Crystal & Symmetry & System & lab value & Theory & Remark & Result \\
\hline
WMo$_2$S$_2$Se$_4$ & Cm & ultrathin sheet, 1L nanosheet & - & PBE+D3(BJ) & - & mean distance to the nearest neighbour 2.472 Å; height between the outermost atoms 3.384 Å; lattice constant a 3.243 Å; lattice constant b 16.82 Å \\
zinc-blende cadmium oxide(110) slab & - & 5.5-Å-thick slab & bulk CdO (Fm-3m): smallest direct gap 2.2 eV & HSE06 & - & calculated smallest direct gap 1.942 eV \\
GaAlSbAs & R3m & - & - & r²SCAN+D3(BJ) & doubtful: it includes the strain energy of another functional's geometry & formation energy -0.34 eV/atom \\
wurtzite zinc oxide(10-10) slab & P6$_3$mc & 11.2-Å-thick slab & electron affinity 4.6 eV ((10-10) face) & r2SCAN & - & electron affinity 4.63 eV \\
WMoTe$_4$ & Cm & ultrathin sheet, 1L nanosheet & - & AM05 & - & ionization energy 4.81 eV \\
Pd2GeSi & P21 & - & - & PBE & - & density of states within about 0.2 eV of the Fermi level 0.297 states/eV per atom \\
ZrPtGe2 & Pmn21 & (100) surface, 6.1 Å film & - & r2SCAN & - & density of states within about 0.2 eV of the Fermi level 0.394 states/eV per atom \\
Mg$_2$Cd$_3$Te$_5$ & Cm & mercury substitutional on cadmium (Hg$_{Cd}$) (site 2 of 3), on 1 of 9 sublattice sites & - & SevenNet-l3i5 (machine-learned potential) & - & substitution energy 0.64 eV \\
RuIr(11-20) slab & R-3m & 8.1-Å-thick slab & - & PBEsol & doubtful: it includes the strain energy of another functional's geometry & surface energy 3.39 J/m2 \\
Sc$_3$InGa$_2$N$_6$ & C2/m & - & - & PBEsol & doubtful & hole mass (harmonic mean over directions) 0.598 m_e \\
NiSi (nickel monosilicide) & - & (100)-oriented film, film thickness ~8 Å & - & PBEsol & - & lattice constant a 3.375 Å; lattice constant b 5.507 Å; mean distance to the nearest neighbour 2.262 Å; height between the outermost atoms 6.619 Å \\
W$_2$Mo(001) slab & I4/mmm & 4.7-Å-thick slab & - & PBEsol & - & work function 4.29 eV \\
FeSi-type PtAl(001) slab & - & 9.8-Å-thick slab & - & PET-OMAD-S (machine-learned potential) & - & surface energy 1.56 J/m2 \\
TaTi$_3$Se$_8$ & P-3m1 & - & - & PBE+D3(BJ) & - & density of states within about 0.4 eV of the Fermi level 0.378 states/eV per atom \\
BiAs$_3$Al$_4$O$_{12}$ & R3m & - & - & MACE-MPA-0 (machine-learned potential) & - & volume 11.9 Å³/atom \\
InGaAl2N4 & I-4 & (100) surface, 9.1 Å film & - & PBE & - & ionization energy 4.72 eV \\
HfSiS & P4/nmm & neutral sulfur vacancy (V$_{S}$), 24-atom supercell at -1% equibiaxial strain parallel to (001), pure elements as reservoirs & - & PBEsol & - & formation energy 3.61 eV \\
C54 titanium disilicide & - & - & - & PBEsol & - & density of states within about 0.2 eV of the Fermi level 0.358 states/eV per atom \\
GaAl$_4$As$_5$(010) slab & Cm & 8.0-Å-thick slab & - & optB88-vdW & doubtful: it includes the strain energy of another functional's geometry & surface energy 0.85 J/m2 \\
dhcp cobalt & - & - & Co (Fm-3m): volume 11.13 Å³/atom (291 K, diffraction) & PBE & - & volume 10.8 Å³/atom \\
LiCaN(010) slab & Pnma & 7.3-Å-thick slab & - & PBEsol & - & ionization energy 3.05 eV \\
CrPtTe$_4$(10-10) slab & P-3m1 & 3.4-Å-thick slab & - & PBEsol & - & mean distance to the nearest neighbour 2.625 Å; distance between the film's outermost nuclei 1.876 Å; shortest distance between two atoms 2.599 Å \\
Ga$_2$AlP$_3$ & Cm & selenium substitutional on phosphorus (Se$_{P}$) (next to 1 Al and 3 Ga), on 1 of 15 sublattice sites & - & PBE & - & lattice constant a 6.768 Å; lattice constant b 11.74 Å; lattice constant c 3.906 Å; mean distance from the doped site to its 4 nearest neighbours 2.562 Å; change in volume per atom 1.095 % \\
GaAl$_3$O$_6$ & R3 & neutral gallium vacancy (V$_{Ga}$), 40 atoms per supercell & GaAl3O6 (alloy, R-3c): band gap 7.88 eV (film, XPS energy-loss onset) & r²SCAN+rVV10 & - & calculated widest gap near the Fermi level 5.049 eV; calculated gap between filled and empty levels 0.000 eV \\
Fe2SeO6 & P42/mnm & - & - & SevenNet-0 (machine-learned potential) & not the ground state & bulk modulus 164 GPa \\
GeSb$_2$S$_4$ & R3m & magnesium substitutional on antimony (Mg$_{Sb}$) (site 1 of 2), on 1 of 8 sublattice sites & - & LDA & - & calculated widest gap near the Fermi level 0.235 eV; calculated gap between filled and empty levels 0.000 eV \\
sinoite (disilicon dinitride oxide) & - & (010) facet, 11.1-Å-thick slab & - & HSE06 & - & ionization energy 7.51 eV \\
2H-WSSe & - & ultrathin sheet, 3L & - & HSE06@PBE & doubtful & ionization energy 3.86 eV \\
Ru$_2$FeSi & Fm-3m & palladium substitutional on ruthenium (Pd$_{Ru}$), on 1 of 16 sublattice sites & - & PBE & - & lattice constant a 5.917 Å; mean distance from the doped site to its 8 nearest neighbours 2.606 Å; change in volume per atom 0.675 % \\
Pb$_2$HfZrO$_6$ & R3m & neutral hydrogen interstitial defect (H$_{i}$), 30 atoms per supercell & - & PBEsol & doubtful & largest spin moment on one atom 0.363 μB \\
Ti2CN & R-3m & (11-20) surface, 4.5 Å film & - & PET-OMAD-S (machine-learned potential) & - & surface energy 3.69 J/m2 \\
La$_4$ScAlLu$_2$O$_{12}$ & Cm & - & - & SCAN & doubtful: it includes the strain energy of another functional's geometry & energy of mixing from La2ScLuO6 and La2AlLuO6 in the Pm structure 15.82 meV/atom \\